crystal  space group  system  theory  remark  volume [Å³/atom]  observed
HfCuIn  P63/mmc  -  r²SCAN+SOC  -  18.1  -
CsSbCl6  R-3  -1.2% biaxial strain in the (0001) plane  PBEsol  -  29.6  -
Cd3HgSSeTe2  Cm  -  r2SCAN  -  31.1  -
La3AlO  Pm-3m  -  MACE-MPA-0 (machine-learned potential)  -  25.4  -
tetragonal ZrSc2ZnN4  No. 82  -  r2SCAN  -  14.1  -
tetragonal TlRh2CaSi  No. 107  P = 5 GPa  HSE12s  -  18.4  -
Sb8Te3S9  Pm  -  PET-OMat-S+D3(BJ) (machine-learned potential)  -  25.7  -
monoclinic Cu2Pd  No. 12  P = 8 GPa  optPBE-vdW  -  12.7  -
orthorhombic AlIn4P4Sb  No. 44  -0.75% [010] uniaxial strain  LDA  -  25.3  -
cubic Hf4CO3  No. 221  -  PBEsol  -  11.7  -
tetragonal Li7Co  No. 139  -  PBEsol  -  16.5  -
Sc3RuAg2  P4/mmm  +2% uniaxial strain along [001]  r2SCAN  -  18.8  -
Ga4AlN4As  I-4m2  -  r2SCAN  -  13.0  -
tetragonal IrZr2  No. 140  -  HSE06  -  20.3  -
cubic GaLiRb2F6  No. 225  -  N12  -  13.5  GaLiRb2F6 (R-3m): volume = 14.17 Å³/atom (diffraction)
Hf2ZrGa3Al6  Fmmm  -  r2SCAN  -  17.2  -
tetragonal TaPb2O4  No. 139  P = 2 GPa  HSE06  -  15.0  -
tetragonal Al3Ni4Pt2Ge3  No. 139  -  AM05  -  12.9  -
tetragonal RuLu2Ca  No. 123  -  PET-OMat-S (machine-learned potential)  -  26.6  -
Li12Sb3As  Pm-3m  -  r2SCAN  -  16.6  -
monoclinic ordered LaAl0.25Ga0.75  No. 8  -  r2SCAN  -  28.5  -
Mg5Y  P4/mmm  -  PBEsol  -  23.8  -
Ga2Al3P4As  Imm2  at 2 GPa  PET-OMAD-S (machine-learned potential)  -  20.3  -
rhombohedral GaS  No. 160  -  PET-OMat-S+D3(BJ) (machine-learned potential)  -  21.4  GaS (P63/mmc): volume = 21.57 Å³/atom (diffraction)
TaMnFeSn  F-43m  -  SCAN  -  14.0  -
tetragonal AgRb5O2Te  No. 123  -  r²SCAN+D4  -  33.8  -
cubic FeLaBa2O6  No. 225  -  HSE06  not the ground state  14.7  -
rhombohedral IrV2C  No. 160  +1% [11-20] uniaxial strain  PBEsol  -  11.3  -
rhombohedral Pb4SSe2Te  No. 160  -  r²SCANh  -  29.9  -
monoclinic BaAs2N  No. 12  -  HISS  -  22.9  -
monoclinic AlPSe3  No. 12  -  rVV10  -  26.2  -
In3B2NAs4  R3m  -  HISS  -  19.1  -